DFT results

We ran LAK on Ir4NiSi2 [R-3m] (+1.5% biaxial strain in the (0001) plane) and found that its density of states within about 0.2 eV of the Fermi level is 0.567 states/eV per atom.
We ran DFT (PBEsol) on BiLi2Rb2Cs2Sb [Pm] and found that its formation energy is -0.45 eV/atom.
As measured, unstrained AlAgO2 (Pna21) has a band gap of 2.95 eV (powder). We ran DFT (PBEsol) on 2H-AlAgO2 ([11-20]–[0001] shear strain: +2.25%) and found that its calculated band gap is 1.53 eV.
Experiment gives unstrained In2CaO4 (Pnma) a band gap of 3.2 eV (powder, approximate, RuO2-loaded photocatalyst). We ran DD-RSH-CAM on In2CaO4 [Fd-3m] ((001) in-plane biaxial strain of -1.2%) and found that its calculated band gap is 5.00 eV.